Computed values

orthorhombic C₄H₅N₂SCl [Cmcm] by r2SCAN+rVV10 → volume 12.6 Å3/atom [measured: volume = 13.02 Å³/atom (295 K, diffraction)]
monoclinic BaGdI₄ [C2/c] by r2SCAN+rVV10 → net spin moment 0.00 μB/atom
hexagonal hafnium(IV) sulfide (HfS₂) [P6₃/mmc] by HSE → computed min. direct gap 2.58 eV, computed fundamental gap including spin–orbit effects 1.82 eV, computed minimum direct band gap with spin-orbit coupling 2.58 eV [measured: HfS2 (1T layered, P-3m1): band gap = 2.0 eV]
CsHg2TiI8 [P-1] by r2SCAN+U+rVV10 → formation energy per atom -0.75 eV per atom
monoclinic lithium iron orthosilicate [P2₁/c] by r2SCAN+U → mean atoms-in-molecules (AIM) basin volume for Li 3.0 Å^3, mean atoms-in-molecules (AIM) basin volume for Fe 11.7 Å^3, mean atoms-in-molecules (AIM) basin volume for Si 2.8 Å^3, mean atoms-in-molecules (AIM) basin volume for O 15.8 Å^3
orthorhombic TlCuTeSe₃ [Cmcm] by r2SCAN+rVV10 → average net Bader charge per Tl atom 0.55 e, average net Bader charge per Cu atom 0.40 e, average net Bader charge per Te atom 0.77 e, average net Bader charge per Se atom -0.57 e
rhombohedral Sr₃Pd₇Pt₂ [R3̄m] by r²SCAN → (ρλ)_max (worst transport axis) 22.4 ×10⁻¹⁶ Ω m²
monoclinic Tl₃Pu₂VSe₆ [C2/m] by r2SCAN+rVV10 → saturation magnetisation μ_0M_s 0.42 T, spin polarization P at the Fermi energy 100 %
triclinic C₁₀H₉CdNO₈ [P1̄] by r2SCAN+rVV10 → number of electrons in occupied 2p states per N atom 2.9, band center ε_2p − E_VBM of occupied N states -6.21 eV, number of electrons in occupied 1s states per H atom 0.6, band center ε_1s − E_VBM of occupied H states -5.84 eV, number of electrons in occupied 4d states per Cd atom 10, band center ε_4d − E_VBM of occupied Cd states -5.79 eV
orthorhombic Ni(NO₃)₃ [Ima2] by r2SCAN+U → average net Bader charge per Ni atom 1.50 e, average net Bader charge per N atom 0.93 e, average net Bader charge per O atom -0.48 e
tetragonal Ca₅AgAu₂ [I4/mcm] by r²SCAN → ε_1 at 633 nm -12, imaginary part of the dielectric function at 633 nm 8.9
Cs2Zn3GeP4 [C222] by r²SCAN → non-SOC r2SCAN band gap 0.23 eV
monoclinic C₁₁H₁₁NO₅Zn [P2₁] by r2SCAN+rVV10 → formation energy per atom -0.44 eV per atom
monoclinic Zr₂Pd₄Au₃ [C2/m] by r²SCAN → reflectivity for light of wavelength 450 nm 49 %, reflectivity for light of wavelength 550 nm 52 %, reflectivity for light of wavelength 633 nm 50 %, reflectivity for light of wavelength 650 nm 50 %
monoclinic PbGa₂HfCl₈ [P2/m] by r2SCAN+rVV10 → volume 29.5 Å3/atom
Ag3WCl8 [C222] by r2SCAN+U+rVV10 → principal component of the electric field gradient at the tungsten site 7.10 ×10²¹ V/m², EFG asymmetry parameter η at the W site 0.35